gallium antimonate [#109], temperature: 300; HSE06; highest principal lattice thermal conductivity at 300 K from the Peierls–Boltzmann equation with the HSE06 hybrid functional 28.37 W m⁻¹ K⁻¹; average isotopically pure lattice thermal conductivity at 300 K (BTE, HSE06) 25.43 W m⁻¹ K⁻¹; proportion of heat-carrying phonon scattering due to 4-phonon interactions at 300 K (Peierls-Boltzmann equation, HSE06 hybrid functional) 3.0 %; HSE06 BTE mean free path Λ<sub>50</sub> at 50% thermal conductivity accumulation at 300 K 66.7 nm; κ<sub>lat</sub> (a axis, 300 K, HSE06 BTE) 23.58 W m⁻¹ K⁻¹; lattice contribution to the thermal conductivity along b at 300 K (Boltzmann transport, HSE06 hybrid functional) 23.58 W m⁻¹ K⁻¹
tetragonal lead titanate, temperature: 300; HSE06; highest principal lattice thermal conductivity at 300 K from the Peierls–Boltzmann equation with the HSE06 hybrid functional 6.12 W m⁻¹ K⁻¹; average isotopically pure lattice thermal conductivity at 300 K (BTE, HSE06) 5.21 W m⁻¹ K⁻¹; proportion of heat-carrying phonon scattering due to 4-phonon interactions at 300 K (Peierls-Boltzmann equation, HSE06 hybrid functional) 16.8 %; HSE06 BTE mean free path Λ<sub>50</sub> at 50% thermal conductivity accumulation at 300 K 23.9 nm; κ<sub>lat</sub> (a axis, 300 K, HSE06 BTE) 6.12 W m⁻¹ K⁻¹; lattice contribution to the thermal conductivity along b at 300 K (Boltzmann transport, HSE06 hybrid functional) 6.12 W m⁻¹ K⁻¹ [observed: thermal conductivity = 2 W/(m K) (single crystal)]
Be3MoN4 [P-43m], temperature: 300; HSE06; highest principal lattice thermal conductivity at 300 K from the Peierls–Boltzmann equation with the HSE06 hybrid functional 56.96 W m⁻¹ K⁻¹; average isotopically pure lattice thermal conductivity at 300 K (BTE, HSE06) 62.09 W m⁻¹ K⁻¹; proportion of heat-carrying phonon scattering due to 4-phonon interactions at 300 K (Peierls-Boltzmann equation, HSE06 hybrid functional) 2.8 %; HSE06 BTE mean free path Λ<sub>50</sub> at 50% thermal conductivity accumulation at 300 K 137.0 nm; κ<sub>lat</sub> (a axis, 300 K, HSE06 BTE) 56.96 W m⁻¹ K⁻¹; lattice contribution to the thermal conductivity along b at 300 K (Boltzmann transport, HSE06 hybrid functional) 56.96 W m⁻¹ K⁻¹
LiBeP [P63mc], temperature: 300, grain: 20; HSE06; highest principal lattice thermal conductivity at 300 K from the Peierls–Boltzmann equation with the HSE06 hybrid functional 13.28 W m⁻¹ K⁻¹; average isotopically pure lattice thermal conductivity at 300 K (BTE, HSE06) 13.55 W m⁻¹ K⁻¹; proportion of heat-carrying phonon scattering due to 4-phonon interactions at 300 K (Peierls-Boltzmann equation, HSE06 hybrid functional) 7.4 %; HSE06 BTE mean free path Λ<sub>50</sub> at 50% thermal conductivity accumulation at 300 K 21.3 nm; κ<sub>lat</sub> (a axis, 300 K, HSE06 BTE) 13.25 W m⁻¹ K⁻¹; lattice contribution to the thermal conductivity along b at 300 K (Boltzmann transport, HSE06 hybrid functional) 13.25 W m⁻¹ K⁻¹
stannite SnBeCu<sub>2</sub>S<sub>4</sub>; HSE06; highest principal lattice thermal conductivity at 300 K from the Peierls–Boltzmann equation with the HSE06 hybrid functional 7.20 W m⁻¹ K⁻¹
rutile germanium dioxide [#136], temperature: 300; HSE06; highest principal lattice thermal conductivity at 300 K from the Peierls–Boltzmann equation with the HSE06 hybrid functional 62.85 W m⁻¹ K⁻¹; average isotopically pure lattice thermal conductivity at 300 K (BTE, HSE06) 48.95 W m⁻¹ K⁻¹; proportion of heat-carrying phonon scattering due to 4-phonon interactions at 300 K (Peierls-Boltzmann equation, HSE06 hybrid functional) 2.5 %; HSE06 BTE mean free path Λ<sub>50</sub> at 50% thermal conductivity accumulation at 300 K 64.0 nm; κ<sub>lat</sub> (a axis, 300 K, HSE06 BTE) 38.29 W m⁻¹ K⁻¹; lattice contribution to the thermal conductivity along b at 300 K (Boltzmann transport, HSE06 hybrid functional) 38.29 W m⁻¹ K⁻¹ [observed: GeO2 (P42/mnm): thermal conductivity = 52.9 W/(m K) (film, 1100 nm, along c, 300 K, time-domain thermoreflectance)]
sodium aurate [#12], temperature: 300; HSE06; highest principal lattice thermal conductivity at 300 K from the Peierls–Boltzmann equation with the HSE06 hybrid functional 39.13 W m⁻¹ K⁻¹; average isotopically pure lattice thermal conductivity at 300 K (BTE, HSE06) 15.48 W m⁻¹ K⁻¹; proportion of heat-carrying phonon scattering due to 4-phonon interactions at 300 K (Peierls-Boltzmann equation, HSE06 hybrid functional) 15.6 %; HSE06 BTE mean free path Λ<sub>50</sub> at 50% thermal conductivity accumulation at 300 K 37.2 nm; κ<sub>lat</sub> (a axis, 300 K, HSE06 BTE) 2.88 W m⁻¹ K⁻¹; lattice contribution to the thermal conductivity along b at 300 K (Boltzmann transport, HSE06 hybrid functional) 39.13 W m⁻¹ K⁻¹
zinc-blende aluminum phosphide, temperature: 300; HSE06+D3; highest principal lattice thermal conductivity at 300 K from the Peierls–Boltzmann equation with the HSE06 hybrid functional 111.49 W m⁻¹ K⁻¹; average isotopically pure lattice thermal conductivity at 300 K (BTE, HSE06) 111.49 W m⁻¹ K⁻¹; proportion of heat-carrying phonon scattering due to 4-phonon interactions at 300 K (Peierls-Boltzmann equation, HSE06 hybrid functional) 9.0 %; HSE06 BTE mean free path Λ<sub>50</sub> at 50% thermal conductivity accumulation at 300 K 385.1 nm; κ<sub>lat</sub> (a axis, 300 K, HSE06 BTE) 111.49 W m⁻¹ K⁻¹; lattice contribution to the thermal conductivity along b at 300 K (Boltzmann transport, HSE06 hybrid functional) 111.49 W m⁻¹ K⁻¹ [observed: thermal conductivity = 92 W/(m K) (sphalerite, 300 K)]
MgFeGeP<sub>3</sub>O<sub>12</sub> [#161], temperature: 300; HSE06 (remark: without scattering by spins); highest principal lattice thermal conductivity at 300 K from the Peierls–Boltzmann equation with the HSE06 hybrid functional 3.59 W m⁻¹ K⁻¹; average isotopically pure lattice thermal conductivity at 300 K (BTE, HSE06) 3.48 W m⁻¹ K⁻¹; κ<sub>lat</sub> (a axis, 300 K, HSE06 BTE) 3.59 W m⁻¹ K⁻¹; lattice contribution to the thermal conductivity along b at 300 K (Boltzmann transport, HSE06 hybrid functional) 3.59 W m⁻¹ K⁻¹; c-axis κ<sub>l</sub> at T = 300 K obtained by solving the BTE at the HSE06 level 3.26 W m⁻¹ K⁻¹
SnTiO<sub>4</sub> [#119], temperature: 300; HSE06; highest principal lattice thermal conductivity at 300 K from the Peierls–Boltzmann equation with the HSE06 hybrid functional 10.34 W m⁻¹ K⁻¹; average isotopically pure lattice thermal conductivity at 300 K (BTE, HSE06) 8.72 W m⁻¹ K⁻¹; proportion of heat-carrying phonon scattering due to 4-phonon interactions at 300 K (Peierls-Boltzmann equation, HSE06 hybrid functional) 10.1 %; HSE06 BTE mean free path Λ<sub>50</sub> at 50% thermal conductivity accumulation at 300 K 17.9 nm; κ<sub>lat</sub> (a axis, 300 K, HSE06 BTE) 10.34 W m⁻¹ K⁻¹; lattice contribution to the thermal conductivity along b at 300 K (Boltzmann transport, HSE06 hybrid functional) 10.34 W m⁻¹ K⁻¹
CoFeAu2O4 [P2/m], temperature: 300; HSE06 (remark: without scattering by spins); highest principal lattice thermal conductivity at 300 K from the Peierls–Boltzmann equation with the HSE06 hybrid functional 29.75 W m⁻¹ K⁻¹; average isotopically pure lattice thermal conductivity at 300 K (BTE, HSE06) 24.59 W m⁻¹ K⁻¹; κ<sub>lat</sub> (a axis, 300 K, HSE06 BTE) 18.49 W m⁻¹ K⁻¹; lattice contribution to the thermal conductivity along b at 300 K (Boltzmann transport, HSE06 hybrid functional) 25.39 W m⁻¹ K⁻¹; c-axis κ<sub>l</sub> at T = 300 K obtained by solving the BTE at the HSE06 level 28.76 W m⁻¹ K⁻¹
Zn<sub>8</sub>BeAs<sub>6</sub> [#35]; HSE06; highest principal lattice thermal conductivity at 300 K from the Peierls–Boltzmann equation with the HSE06 hybrid functional 1.97 W m⁻¹ K⁻¹
BeGe<sub>4</sub>O<sub>9</sub> [#11], temperature: 300; HSE06; highest principal lattice thermal conductivity at 300 K from the Peierls–Boltzmann equation with the HSE06 hybrid functional 41.93 W m⁻¹ K⁻¹; average isotopically pure lattice thermal conductivity at 300 K (BTE, HSE06) 27.71 W m⁻¹ K⁻¹; proportion of heat-carrying phonon scattering due to 4-phonon interactions at 300 K (Peierls-Boltzmann equation, HSE06 hybrid functional) 2.4 %; HSE06 BTE mean free path Λ<sub>50</sub> at 50% thermal conductivity accumulation at 300 K 85.4 nm; κ<sub>lat</sub> (a axis, 300 K, HSE06 BTE) 14.76 W m⁻¹ K⁻¹; lattice contribution to the thermal conductivity along b at 300 K (Boltzmann transport, HSE06 hybrid functional) 41.93 W m⁻¹ K⁻¹
ZnGa2GeN4 [Pmn21], temperature: 300; HSE06; highest principal lattice thermal conductivity at 300 K from the Peierls–Boltzmann equation with the HSE06 hybrid functional 97.81 W m⁻¹ K⁻¹; average isotopically pure lattice thermal conductivity at 300 K (BTE, HSE06) 101.35 W m⁻¹ K⁻¹; proportion of heat-carrying phonon scattering due to 4-phonon interactions at 300 K (Peierls-Boltzmann equation, HSE06 hybrid functional) 3.3 %; HSE06 BTE mean free path Λ<sub>50</sub> at 50% thermal conductivity accumulation at 300 K 608.3 nm; κ<sub>lat</sub> (a axis, 300 K, HSE06 BTE) 89.29 W m⁻¹ K⁻¹; lattice contribution to the thermal conductivity along b at 300 K (Boltzmann transport, HSE06 hybrid functional) 91.90 W m⁻¹ K⁻¹
Au<sub>5</sub>Na<sub>3</sub>S<sub>4</sub> [#37], temperature: 300; HSE06; highest principal lattice thermal conductivity at 300 K from the Peierls–Boltzmann equation with the HSE06 hybrid functional 0.89 W m⁻¹ K⁻¹; average isotopically pure lattice thermal conductivity at 300 K (BTE, HSE06) 0.73 W m⁻¹ K⁻¹; proportion of heat-carrying phonon scattering due to 4-phonon interactions at 300 K (Peierls-Boltzmann equation, HSE06 hybrid functional) 15.0 %; HSE06 BTE mean free path Λ<sub>50</sub> at 50% thermal conductivity accumulation at 300 K 21.8 nm; κ<sub>lat</sub> (a axis, 300 K, HSE06 BTE) 0.80 W m⁻¹ K⁻¹; lattice contribution to the thermal conductivity along b at 300 K (Boltzmann transport, HSE06 hybrid functional) 0.89 W m⁻¹ K⁻¹
Be<sub>2</sub>B<sub>2</sub>O<sub>5</sub> [#46], temperature: 300; HSE06; highest principal lattice thermal conductivity at 300 K from the Peierls–Boltzmann equation with the HSE06 hybrid functional 30.48 W m⁻¹ K⁻¹; average isotopically pure lattice thermal conductivity at 300 K (BTE, HSE06) 20.30 W m⁻¹ K⁻¹; proportion of heat-carrying phonon scattering due to 4-phonon interactions at 300 K (Peierls-Boltzmann equation, HSE06 hybrid functional) 13.7 %; HSE06 BTE mean free path Λ<sub>50</sub> at 50% thermal conductivity accumulation at 300 K 35.5 nm; κ<sub>lat</sub> (a axis, 300 K, HSE06 BTE) 10.09 W m⁻¹ K⁻¹; lattice contribution to the thermal conductivity along b at 300 K (Boltzmann transport, HSE06 hybrid functional) 19.51 W m⁻¹ K⁻¹